Measurements on TaS2 (P63/mmc) find a formation enthalpy of -354 kJ/mol (powder, Kubaschewski's thermochemical tables). According to rev-vdW-DF2, 1T-tantalum disulfide has an enthalpy of formation of -1.2 eV/atom.